PBEsol run on Hf4Rh3Zn (I4/mmm), (100) surface, 11.6 Å film (remark: doubtful: the cells may differ in a second way, such as a distortion that only some of them made, so their differences needn't come from the stated change) finished: workfunction = 4.19 eV
r2SCAN+D3(BJ) run on Li2TeCl6 (P-31m) finished: a-axis length = 6.382 Å, unit-cell edge length c = 5.885 Å
HSE06 run on CoPtCu(110) surface (P4mm), 5.7 Å thick film finished: theoretical VBM–CBM gap = 0.00 eV
r2SCAN+rVV10 run on Cd3O2S (Cc), (010) surface, 17.0 Å film finished: theoretical VBM–CBM gap = 0.77 eV
r²SCAN run on Pd13B2 (P-1), Pt substituting for Pd (site 6 of 7), 1 in 26 finished: energy of substitution = 0.01 eV
BEEF-vdW run on VW7 (P4/mmm), neutral W vacancy (site 2 of 4), 32-atom cell finished: density of states within about 0.4 eV of the Fermi energy = 0.516 states/eV per atom
PET-OMAD-S (machine-learned potential) run on Hf2TaSnS8 (P3m1), neutral Sn-on-Hf antisite defect (Sn_Hf) (site 1 of 2), 48-atom host supercell, chemical potentials taken from the elemental phases (remark: doubtful: it includes the strain energy of another functional's geometry) finished: E_form = 3.94 eV
PBEsol run on Gd2ZnO4 (C2/m), Zn-site Ag (Ag_Zn), 1/4 substitution finished: maximum site-projected spin moment = 6.846 μB
HISS run on TiO2-II (Pbcn), (110) surface, 7.0 Å film finished: theoretical VBM–CBM gap = 5.33 eV [lab value: TiO2 (Pbcn): band gap = 3.18 eV (powder, nanostructure, valence-loss EELS and UV-VIS diffuse reflectance)]
vdW-DF3-opt1 run on La4PSe2S (I4/mmm) finished: density of states within about 0.4 eV of the Fermi energy = 0.476 states/eV per atom, energy relative to the composition-weighted average of La4PSe3 and La4PS3 in their I4/mmm forms = 12.62 meV per atom
PBEsol run on Ag2SnSe3(010) surface (Fdd2), 19.2 Å thick film finished: mean nearest-neighbor separation = 2.552 Å, distance between the top and bottom atomic planes of the slab = 17.54 Å, minimum interatomic distance = 2.512 Å
mBEEF run on Sc6Au5Ag, slab cut parallel to the (010) plane, approximately 7 Å thick, {110} in cubic notation, with copper replacing the outermost gold (remark: doubtful) finished: density of states within about 0.2 eV of the Fermi energy = 0.911 states/eV per atom